Calculated properties

| Crystal | Symmetry | System | lab value | Theory | Remark | Result |
|---|---|---|---|---|---|---|
| Pb$_{2}$CoTeO$_{6}$ | C2/m | cobalt-site chromium (Cr$_\text{Co}$), 1 of 4 replaced | - | r2SCAN0 | doubtful | calculated largest energy gap near the Fermi level 2.412 eV |
| orthorhombic Cu2ZnGeS2Se2 | Pmn21, No. 31 | I_S defect (site 1 of 2), 12.5% I-doped | Cu2ZnGeS2Se2 (alloy, I-4): band gap = 1.69 eV (film, external quantum efficiency edge) | HSE06 | - | calculated largest energy gap near the Fermi level 0.946 eV; calculated E$_{LUMO}$ − E$_{HOMO}$ 0.000 eV |
| orthorhombic BaGe$_{2}$ | - | barium-site strontium (Sr$_\text{Ba}$) (9-fold site), 1 of 16 replaced | undoped BaGe2 (orthorhombic, Pnma): band gap = 1.0 eV | LDA | - | calculated largest energy gap near the Fermi level 0.533 eV; calculated E$_{LUMO}$ − E$_{HOMO}$ 0.533 eV |
| RbLiCdS$_{2}$ | C2/m | neutral sulfur-site vacancy (V$_\text{S}$) (5-fold site), supercell of 30 atoms | - | DD-RSH-CAM | - | calculated largest energy gap near the Fermi level 2.901 eV; calculated E$_{LUMO}$ − E$_{HOMO}$ 2.901 eV |
| CdZn$_{5}$S$_{6}$ | Cm | neutral sulfur-site vacancy (V$_\text{S}$) (site 4 of 6), supercell of 48 atoms | - | r2SCAN+SOC | - | calculated largest energy gap near the Fermi level 2.505 eV; calculated E$_{LUMO}$ − E$_{HOMO}$ 2.505 eV |
| triclinic CuWO$_{4}$ | - | - | band gap = 2.3 eV | PBEsol+U | not the ground state; doubtful: the run may have ended in a false, metastable or unconverged electronic or spin state | calculated largest energy gap near the Fermi level 1.835 eV; calculated E$_{LUMO}$ − E$_{HOMO}$ 0.000 eV |
| Pb7Se4Te3 | Cm | neutral Se-on-Pb antisite (site 2 of 7), 42-atom cell | - | HSE06 | - | calculated largest energy gap near the Fermi level 0.500 eV; calculated E$_{LUMO}$ − E$_{HOMO}$ 0.500 eV; net spin magnetization integrated over the cell 2 Bohr magnetons; largest local magnetic moment (spin contribution) 0.634 Bohr magnetons |
| Fr$_{2}$MgS$_{2}$ | Ibam | sulfur-site antimony (Sb$_\text{S}$), 1 of 12 replaced | - | DD-r2SCANH | doubtful | calculated largest energy gap near the Fermi level 2.254 eV |